First-principles data

Task: estimate the a learned potential, at 300 K with vibrations, on a structure that the potential relaxed and DFT didn't result for La3Au3As4 (I-43d).
Answer: V(300 K) from an ML potential including phonons 23.22 Å3/atom

Q: What does a learned potential, at 300 K with vibrations, on a structure that the potential relaxed and DFT didn't give for Li₆Ni₃In₅GaO₁₅ (C2/c)?
A: The V(300 K) from an ML potential including phonons is 10.10 Å3/atom.

Q: What does a learned potential, at 300 K with vibrations, on a structure that the potential relaxed and DFT didn't give for Cs₂CaCdF₆ (Fm3̄m)?
A: The V(300 K) from an ML potential including phonons is 18.11 Å3/atom.

Task: estimate the a learned potential, at 300 K with vibrations, on a structure that the potential relaxed and DFT didn't result for lanthanum arsenate (I4₁/amd).
Answer: V(300 K) from an ML potential including phonons 14.84 Å3/atom

Q: What does a learned potential, at 300 K with vibrations, on a structure that the potential relaxed and DFT didn't give for Lu3Au3Sb4 (I-43d)?
A: The V(300 K) from an ML potential including phonons is 23.04 Å3/atom.

Task: estimate the a learned potential, at 300 K with vibrations, on a structure that the potential relaxed and DFT didn't result for Zr₆PdAs₂ (P6̄2m).
Answer: V(300 K) from an ML potential including phonons 19.88 Å3/atom

Task: estimate the a learned potential, at 300 K with vibrations, on a structure that the potential relaxed and DFT didn't result for PON (P41).
Answer: V(300 K) from an ML potential including phonons 12.01 Å3/atom

Task: estimate the a learned potential, at 300 K with vibrations, on a structure that the potential relaxed and DFT didn't result for Mo2BP3O12 (P63/m).
Answer: V(300 K) from an ML potential including phonons 11.86 Å3/atom

Task: estimate the a learned potential, at 300 K with vibrations, on a structure that the potential relaxed and DFT didn't result for tantalum disilicide (P6₂22).
Answer: V(300 K) from an ML potential including phonons 14.50 Å3/atom
Experiment gives TaSi2 (P6222) a volume of 14.47 Å³/atom (diffraction).

Task: estimate the a learned potential, at 300 K with vibrations, on a structure that the potential relaxed and DFT didn't result for Y₂CrSbO₇ (Imma).
Answer: V(300 K) from an ML potential including phonons 11.96 Å3/atom

Task: estimate the a learned potential, at 300 K with vibrations, on a structure that the potential relaxed and DFT didn't result for La₄Mo₆O₁₉ (I23).
Answer: V(300 K) from an ML potential including phonons 12.55 Å3/atom

Q: What does a learned potential, at 300 K with vibrations, on a structure that the potential relaxed and DFT didn't give for Li₃MgNiO₂F₃ (I4mm)?
A: The V(300 K) from an ML potential including phonons is 8.72 Å3/atom.

Task: estimate the a learned potential, at 300 K with vibrations, on a structure that the potential relaxed and DFT didn't result for Sr₂AuBi (Fm3̄m).
Answer: V(300 K) from an ML potential including phonons 31.15 Å3/atom